At the DFT (LDA) level, orthorhombic GaInO3 (Cmc2_1, orthorhombic) shows a calculated energy band gap of 1.57 eV. As measured, GaInO3 (β-Ga2O3 type, C2/m) has a band gap of 3.3 eV (approximate).
At the DFT-PBEsol level, Ra3Sr3Te2O4 (P-1) (remark: without LO-TO splitting) shows a highest phonon wavenumber at q = 0 (without LO–TO splitting) of 425 1/cm.
At the PBEsol+SOC level, rhombohedral perovskite CsGeI3 shows a calculated direct band gap of 0.822 eV. In experiments on it, the band gap is 1.6 eV.
At the HSE06+D3(BJ) level, 4Hb-TaS2 (P6_3/mmc, hexagonal) (+1% biaxial strain parallel to (0001), zero out-of-plane strain) shows a mean density of states in a window of roughly ±0.4 eV centred on EF of 0.417 states/eV per atom, a total energy per atom referenced to zero strain of 3.086 meV atom⁻¹ and an average in-plane stress (tensile positive) of 2.737 GPa.
At the DFT (LDA) level, tetragonal ZnNaAsO4 (I-4, tetragonal) (remark: doubtful: it relaxed to a cell whose proportions differ from the given one's by over 8%) shows a calculated energy band gap of 2.95 eV.
According to DFT-PBEsol, antiperovskite Sr3PbO (Pm-3m) (-2% biaxial strain in the (110) plane) has a lowest zone-center optical phonon frequency (negative if imaginary) of 66.79 1/cm.
According to DFT (LDA), orthorhombic AlNi (Amm2, orthorhombic) has a calculated energy band gap of 0.00 eV. When AlNi (CsCl structure, Pm-3m) is measured, the band gap is 0 eV (metallic, no gap).
At the r²SCAN+D3(BJ)-ATM level, orthorhombic SrBaSb2O4Cl2 (Amm2, orthorhombic) shows an average volume per atom of 19.7 Å3/atom.
According to WC, hexagonal ZnPt3 (P-6m2, hexagonal) has a mean density of states in a window of roughly ±0.2 eV centred on EF of 0.843 states/eV per atom and a mean Fermi velocity ⟨vF⟩ of 4.687 10⁵ m/s.
At the DFT-r2SCAN level, orthorhombic MgScTiCSn (Pmmm, orthorhombic) shows an average volume per atom of 16.8 Å3/atom.
At the DFT-r2SCAN level, ScAgSeTe (R-3m) (at 0.5 GPa) shows a lowest zone-center optical phonon frequency (negative if imaginary) of 56.11 1/cm, a one-third of the trace of the high-frequency dielectric tensor of 11.29 and a long-wavelength index of refraction (isotropic average) of 3.360.
At the vdW-DF-C09 level, AgO2F6 (P-1) (at 1 GPa) shows a largest on-site spin moment of 0.443 μ_B.
According to DFT (LDA), anatase-type TaNO has a one-third of the trace of the high-frequency dielectric tensor of 7.677, a long-wavelength index of refraction (isotropic average) of 2.771 and a birefringence n∥ − n⊥ relative to the optic axis of -0.131.
According to HSE06+D3, orthorhombic F (Fmmm, orthorhombic) has a lowest zone-center optical phonon frequency (negative if imaginary) of -47.17 1/cm.
At the DFT-PBEsol level, LaZnSi (Imma) shows an electrical resistivity at 300 K of 40.4 micro-ohm cm.
According to MACE-MPA-0 (machine-learned potential), orthorhombic TiZr2VN4 (Cmmm, orthorhombic) has a bulk modulus K of 237 GPa.
At the DFT (LDA) level, tetragonal ordered Cs1.5Rb0.5S (P-4m2, tetragonal) shows a lowest zone-center optical phonon frequency (negative if imaginary) of 39.68 1/cm.
According to DFT-r2SCAN, monoclinic Cu3Ga2ScO6 (C2/m, monoclinic) has a formation enthalpy of -1.87 eV per atom.
At the r²SCAN-L level, rhombohedral Ga4BAs5 (R3m, rhombohedral) (remark: doubtful: it includes the strain energy of another functional's geometry) shows a formation enthalpy of -0.23 eV per atom.
At the DFT-r2SCAN level, WTi4 (C2/m) (on the lattice of WMo4) shows a lowest zone-center optical phonon frequency (negative if imaginary) of 90.25 1/cm.
At the r²SCAN+D3(BJ) level, tetragonal AgLiSO4 (I-4, tetragonal) shows a formation enthalpy of -1.52 eV per atom.
At the DFT-PBEsol level, orthorhombic Pt2Nb3Ti3 (Pmm2, orthorhombic) shows an average volume per atom of 16.2 Å3/atom.
At the HISS level, orthorhombic InAg2 (Cmcm, orthorhombic) (+0.75% equibiaxial strain in (001)) shows a calculated energy band gap of 0.00 eV.
At the rMS-RPBEl level, tetragonal ZnAgPd2 (P4/mmm, tetragonal) (keeping the Au2AgZn lattice) (remark: doubtful) shows a mean Fermi velocity ⟨vF⟩ of 9.312 10⁵ m/s.